DFT results

LDA predicts that Li2TlICl2 [I-42m] has a mean atomic volume of 24.8 Å³ per atom.
r2SCAN predicts that Pb5ZnSe6 [C2/m, No. 12] has a mean atomic volume of 27.8 Å³ per atom.
HSE06 predicts that FeB [P-6m2, No. 187] has a mean atomic volume of 7.8 Å³ per atom. As measured, FeB (Pnma) has a volume of 8.23 Å³/atom (300 K, diffraction).
PET-OMAD-S+D3(BJ) (machine-learned potential) gives C15H10O2 [P-1, No. 2] (P = 4.5 GPa) a mean atomic volume of 7.4 Å³ per atom. Experiment gives C15H10O2 (P-1) at ambient pressure a volume of 9.78 Å³/atom (296 K, diffraction).
PET-OMat-S (machine-learned potential) predicts that SnReS4 [Pmma, No. 51] (remark: doubtful: the cells may differ in a second way, such as a distortion that only some of them made, so their differences needn't come from the stated change) has a mean atomic volume of 21.1 Å³ per atom.
PET-OMAD-S (machine-learned potential) gives Ge4Sn2S3Te3 [P3m1, No. 156] a mean atomic volume of 24.0 Å³ per atom.
LDA gives AgCrTeF2 [P4/mmm, No. 123] (ferromagnetic alignment) a mean atomic volume of 16.6 Å³ per atom.
PBEsol gives Nb5Ru [P4/mmm] (-2% biaxial strain in the (001) plane) a mean atomic volume of 16.4 Å³ per atom.
EAM (force field) predicts that WPt4 [I4/m] (+2.4% biaxial strain in the (110) plane) has a mean atomic volume of 15.9 Å³ per atom.
PET-OMat-S (machine-learned potential) predicts that TaAuCu [P4/nmm, No. 129] has a mean atomic volume of 16.1 Å³ per atom.
r2SCAN predicts that PdFe5B2 [Immm, No. 71] has a mean atomic volume of 10.8 Å³ per atom.
MACE-MPA-0 (machine-learned potential) gives SnGeSeTe [R3m, No. 160] (+2% equibiaxial strain in (10-10)) a mean atomic volume of 29.3 Å³ per atom.
HSE06 predicts that RbCrVCl6 [P-31c] has a mean atomic volume of 28.6 Å³ per atom.
r2SCAN gives CdZn4O5 [Immm, No. 71] a mean atomic volume of 10.5 Å³ per atom.
r2SCAN predicts that Ca3Ga2O6 [I4/mmm, No. 139] ([100] axis strained uniaxially by -1%) has a mean atomic volume of 12.3 Å³ per atom.
r2SCAN gives FeRh3 [P63/mmc] (remark: not the ground state) a mean atomic volume of 13.5 Å³ per atom.
r²SCAN+rVV10 predicts that SrPdPO6 [P312, No. 149] has a mean atomic volume of 12.3 Å³ per atom.
PET-OMAD-S (machine-learned potential) predicts that Cs4Au2AsP [Amm2] has a mean atomic volume of 34.1 Å³ per atom.
rVV10 predicts that WTe3 [Cmcm, No. 63] has a mean atomic volume of 27.0 Å³ per atom.
r2SCAN gives LaZr2Si [Cmcm] a mean atomic volume of 24.9 Å³ per atom.
rVV10 gives CH4P2O [P-421m, No. 113] (P = 3 GPa) a mean atomic volume of 12.0 Å³ per atom.
PBEsol predicts that SrCaPd2Al4Si2 [C2, No. 5] has a mean atomic volume of 18.7 Å³ per atom.
rev-vdW-DF2 gives SeO2 [C2/c, No. 15] (remark: doubtful: it relaxed to a cell whose proportions differ from the given one's by over 8%) a mean atomic volume of 15.2 Å³ per atom. Experimentally, SeO2 (P42/mbc) has a volume of 14.58 Å³/atom (139 K, diffraction).
PBEsol gives ScS4 [P4/mcc, No. 124] a mean atomic volume of 19.2 Å³ per atom.